DFT results

| Crystal | Symmetry | Case | Theory | Remark | Result | measured |
|---|---|---|---|---|---|---|
| Li3VOF5 | P1 | neutral Li vacancy (site 1 of 3), 30-atom cell | MS-B86bl | - | computed widest band gap in the vicinity of the Fermi level 2.703 eV; computed HOMO-LUMO energy gap ΔE_HL 0.000 eV | - |
| KTaO₃ | Pm3̄m | - | B3LYP | - | computed widest band gap in the vicinity of the Fermi level 3.739 eV; computed HOMO-LUMO energy gap ΔE_HL 3.739 eV | band gap 3.5 eV (n-type) |
| Rb2PdO2 | Cmc21 | Cs substituting for Rb (4-fold site), 1 in 12 | SCAN | - | computed widest band gap in the vicinity of the Fermi level 1.620 eV; computed HOMO-LUMO energy gap ΔE_HL 1.620 eV | - |
| BaSrGa4O8 | Imm2 | - | r2SCAN | - | computed widest band gap in the vicinity of the Fermi level 3.862 eV; computed HOMO-LUMO energy gap ΔE_HL 3.862 eV | - |
| Ga2Al2PAs3 | Cm | neutral As vacancy (site 4 of 4), 32-atom cell | MS0 | doubtful | computed widest band gap in the vicinity of the Fermi level 0.587 eV | - |
| RbAuCdS2 | Pcca | neutral Au-on-Cd antisite, 40-atom cell | AM05 | - | computed widest band gap in the vicinity of the Fermi level 1.720 eV; computed HOMO-LUMO energy gap ΔE_HL 0.082 eV | undoped RbAuCdS2 (orthorhombic): band gap 2.81 eV |
| AgAlTe2 | I-42d | Hg substituting for Al, 1 in 8 | HSE06 | - | computed widest band gap in the vicinity of the Fermi level 1.877 eV; computed HOMO-LUMO energy gap ΔE_HL 0.000 eV | undoped AgAlTe2 (chalcopyrite, I-42d): band gap 2.27 eV (300 K) |
| Y₃ScO₆ | R3̄ | Ti substitutional on Y (Ti_Y), substituted fraction x = 1/12 | B3LYP | - | computed widest band gap in the vicinity of the Fermi level 3.221 eV; computed HOMO-LUMO energy gap ΔE_HL 3.221 eV; cell spin magnetic moment 1 μ_B; largest on-site spin moment 0.755 μ_B | - |
| CsMgInAs₂ | C2/m | neutral As-site vacancy (V_As) (3-fold site), supercell of 30 atoms | mBJ | - | computed widest band gap in the vicinity of the Fermi level 0.636 eV; computed HOMO-LUMO energy gap ΔE_HL 0.000 eV | - |
| GeP | - | sheet | HSE06 | - | computed widest band gap in the vicinity of the Fermi level 2.031 eV; computed HOMO-LUMO energy gap ΔE_HL 2.031 eV | - |
| SrCu₂B₂O₆ | I4/mcm | Sc substitutional on Sr (Sc_Sr), substituted fraction x = 1/4 | HSE12s | not the ground state; doubtful | computed widest band gap in the vicinity of the Fermi level 1.572 eV; computed HOMO-LUMO energy gap ΔE_HL 0.969 eV; cell spin magnetic moment 3 μ_B; largest on-site spin moment 0.792 μ_B | - |
| 6H-ZnS | - | Re substitutional on Zn (Re_Zn) (site 1 of 3), substituted fraction x = 1/18 | revPBE0 | - | computed widest band gap in the vicinity of the Fermi level 1.187 eV; computed HOMO-LUMO energy gap ΔE_HL 0.000 eV; cell spin magnetic moment 1 μ_B; largest on-site spin moment 0.612 μ_B | undoped ZnS (6H, P63mc): band gap 3.84 eV |
| Rb₂K₂OBr₂ | I4/mmm | neutral O-site vacancy (V_O), supercell of 35 atoms | r2SCAN | - | computed widest band gap in the vicinity of the Fermi level 1.159 eV | - |
| KCr₃S₅ | C2/m | neutral S-site vacancy (V_S) (site 4 of 5), supercell of 36 atoms | HSE06 | not the ground state; doubtful | computed widest band gap in the vicinity of the Fermi level 0.492 eV | - |
| Na₂BSO₄F₃ | P1̄ | N substitutional on O (N_O) (site 2 of 4), 6.25% N substitution | HSE06 | - | computed widest band gap in the vicinity of the Fermi level 3.702 eV; computed HOMO-LUMO energy gap ΔE_HL 3.133 eV; cell spin magnetic moment 1 μ_B; largest on-site spin moment 0.526 μ_B | - |
| Hg₂PCl₂ | C2/m | - | HSE06 | - | computed widest band gap in the vicinity of the Fermi level 2.520 eV; computed HOMO-LUMO energy gap ΔE_HL 2.520 eV | - |
| cassiterite (SnO₂) | - | Si substitutional on O (Si_O), substituted fraction x = 1/16 | DD-r2SCANH | - | computed widest band gap in the vicinity of the Fermi level 1.799 eV; computed HOMO-LUMO energy gap ΔE_HL 1.621 eV | undoped SnO2 (P42/mnm): band gap 3.6 eV (300 K, optical) |
| rhombohedral KNbO3 | R3m | Se substituting for O, 1 in 21 | HSE06 | - | computed widest band gap in the vicinity of the Fermi level 2.569 eV; computed HOMO-LUMO energy gap ΔE_HL 2.569 eV | - |
| Al₅P₂Sb₃ | I4̄m2 | neutral Al-site vacancy (V_Al) (site 2 of 3), supercell of 50 atoms | HSE06 | - | computed widest band gap in the vicinity of the Fermi level 0.457 eV; computed HOMO-LUMO energy gap ΔE_HL 0.000 eV; cell spin magnetic moment 1 μ_B; largest on-site spin moment 0.121 μ_B | - |
| Ag₂ZnI₄ | Pmn2₁ | - | LDA | - | computed widest band gap in the vicinity of the Fermi level 1.880 eV; computed HOMO-LUMO energy gap ΔE_HL 1.880 eV | - |
| CaCu₂S₂ | P3̄m1 | Se substitutional on S (Se_S), substituted fraction x = 1/18 | r2SCAN | - | computed widest band gap in the vicinity of the Fermi level 1.590 eV; computed HOMO-LUMO energy gap ΔE_HL 1.590 eV | - |
| HfSn3S4Se4 | P1 | Cl substituting for S (site 1 of 3), 1 in 12 | rVV10 | - | computed widest band gap in the vicinity of the Fermi level 0.213 eV; computed HOMO-LUMO energy gap ΔE_HL 0.000 eV | - |
| CaGeO₃ | C2/c | neutral Ca interstitial (Caᵢ), supercell of 40 atoms | LAK | - | computed widest band gap in the vicinity of the Fermi level 3.163 eV; computed HOMO-LUMO energy gap ΔE_HL 3.163 eV | - |
| Mg₄Zn₈S₁₁N | Cm | - | PBEsol | - | computed widest band gap in the vicinity of the Fermi level 2.186 eV; computed HOMO-LUMO energy gap ΔE_HL 0.000 eV | - |
| SnPtS4 | P-3m1 | - | vdW-DF-cx | - | computed widest band gap in the vicinity of the Fermi level 0.426 eV; computed HOMO-LUMO energy gap ΔE_HL 0.426 eV | - |
| zinc-blende ZnO | - | Cd substitutional on Zn (Cd_Zn), substituted fraction x = 1/16 | PBEsol | - | computed widest band gap in the vicinity of the Fermi level 0.491 eV; computed HOMO-LUMO energy gap ΔE_HL 0.491 eV | undoped ZnO (zinc blende, F-43m): band gap 3.27 eV |
| WMo₂VTe₈ | P6̄m2 | Cr substitutional on W (Cr_W), substituted fraction x = 1/4 | B1WC | doubtful | computed widest band gap in the vicinity of the Fermi level 0.594 eV; computed HOMO-LUMO energy gap ΔE_HL 0.594 eV; cell spin magnetic moment 4 μ_B; largest on-site spin moment 2.422 μ_B | - |
| Al5P3AsSb | R3m | - | B3LYP | - | computed widest band gap in the vicinity of the Fermi level 1.538 eV; computed HOMO-LUMO energy gap ΔE_HL 1.538 eV | - |
| ilmenite-type ZnSnO₃ | R3̄ | - | r2SCAN-L | - | computed widest band gap in the vicinity of the Fermi level 1.896 eV; computed HOMO-LUMO energy gap ΔE_HL 1.896 eV | band gap 3.7 eV (powder, optical absorption) |
| ZnTe | F-43m | - | LDA+U | - | computed widest band gap in the vicinity of the Fermi level 1.343 eV; computed HOMO-LUMO energy gap ΔE_HL 1.343 eV | band gap 2.26 eV (bulk) |
| orthorhombic AgGaS₂ | - | Sb substitutional on S (Sb_S) (site 2 of 2), substituted fraction x = 1/16 | OFR2 | doubtful | computed widest band gap in the vicinity of the Fermi level 0.479 eV | AgGaS2 (Pna21): band gap 2.7 eV (nanostructure, 295 K, optical absorption) |
| RaB₂SnO₆ | R3̄ | - | TASK | - | computed widest band gap in the vicinity of the Fermi level 5.504 eV; computed HOMO-LUMO energy gap ΔE_HL 5.504 eV | - |